Crystal, Space group, System, Functional, Remark, Volume [Å³ per atom], expt.
tetragonal ZrZnCu₂S₄, "I-42m, no. 121", -, PBEsol, -, 19, -
trigonal Sn₃HfS₇Se, "P3m1, no. 156", -, PBE+D3(BJ), -, 23, -
rhombohedral ordered In₀.₅Al₁.₅O₃, "R3, no. 146", under biaxial strain of +1.6% in the (0001) plane, PBEsol, -, 10, -
Ru11Ir, Pmm2, -, SevenNet-l3i5 (machine-learned potential), -, 14, -
BaSrZr2O6, P4/mmm, +1% biaxial strain in the (001) plane, rigid-ion Morse (force field), -, 15, -
strontiofluorite (strontium fluoride), -, under biaxial strain of -0.8% in the (110) plane, MACE-MPA-0 (machine-learned potential), -, 17, unstrained SrF2 (Fm-3m): volume 15.54 Å³/atom (diffraction)
orthorhombic MoHf₃N₄, "Pmn2₁, no. 31", +2.4% strain applied along the [001] axis, LDA, -, 11, -
Mo2S3Se, P21/m, -, rev-vdW-DF2, -, 19, -
Pr2Ni5B4, C2/m, -, PBE, -, 13, -
Ti3V2N5, Immm, -0.5% uniaxial strain along [100], r2SCAN, -, 9, -
monoclinic AlGa₅P₅As, "Cm, no. 8", at 0.5 gigapascals, LDA, -, 20, -
Sn3Ge4Si3, Cm, -1% biaxial strain in the (001) plane, MACE-MPA-0 (machine-learned potential), -, 25, -
K3TaO8, I-42m, -, LDA, -, 14, -
tetragonal ordered Cs₂Na₀.₅Li₀.₅SbCl₆, "I4/mmm, no. 139", -, PBEsol, -, 30, -
rhombohedral Ti₄HfC₂N₃, "R3m, no. 160", under biaxial strain of +1% in the (0001) plane, PET-OMat-S (machine-learned potential), -, 10, -
LaYO3, P3m1, -2.4% biaxial strain in the (0001) plane, PBEsol, -, 14, -
cubic magnesium orthogermanate, "Fd-3m, no. 227", under biaxial strain of +2% in the (110) plane, LDA, -, 10, unstrained Mg2GeO4 (Fd-3m): volume 10.01 Å³/atom (diffraction)
cubic Cu₃Ag₂Se₄, "P-43m, no. 215", under biaxial strain of +0.8% in the (001) plane, PBEsol, -, 21, -
monoclinic PdNiSi₂, "P2₁, no. 4", -, r2SCAN, -, 13, -
monoclinic FeNi, "C2/m, no. 12", -1.6% strain applied along the [001] axis, PET-OMat-S (machine-learned potential), -, 11, unstrained FeNi (P4/mmm): volume 11.49 Å³/atom (diffraction)
PdAu2In3, Cmmm, -, PET-OMAD-S (machine-learned potential), doubtful: it relaxed to a cell whose proportions differ from the given one's by over 8%, 20, -
rhombohedral ordered Mg₀.₄Zn₀.₆Se, "R3m, no. 160", -, MACE-MPA-0 (machine-learned potential), -, 25, -
hexagonal VTiZrN, "P-6m2, no. 187", under biaxial strain of -3% in the (0001) plane, r2SCAN, -, 14, -
cubic ZrO2, Fm-3m, -, rigid-ion Morse (force field), -, 11, volume 11.34 Å³/atom (diffraction)
Zn4S3O, Cm, -, PBE+D3(BJ), -, 17, -
orthorhombic NiPtFeMn, "Pmmm, no. 47", under biaxial strain of +1.6% in the (010) plane, SevenNet-l3i5 (machine-learned potential), -, 13, -
orthorhombic ordered Hf₀.₄Zr₀.₄Ti₀.₂N, "Immm, no. 71", under biaxial strain of -3% in the (010) plane, PET-OMat-S (machine-learned potential), -, 11, -
rhombohedral V₂CO, "R-3m, no. 166", under biaxial strain of +2% in the (0001) plane, PBEsol, -, 9, -
Zn2GeP2I2, C2, -, PET-OMat-S+D3(BJ) (machine-learned potential), -, 26, -
tetragonal lanthanum tantalate, "P-4m2, no. 115", -, SevenNet-l3i5 (machine-learned potential), -, 13, LaTaO4 (Cmc21): volume 13.70 Å³/atom (diffraction)
monoclinic Al₅GaP₂Sb₄, "Cm, no. 8", -, PBEsol, -, 26, -
rhombohedral tungsten ditelluride, "R3m, no. 160", -, rVV10, -, 27, -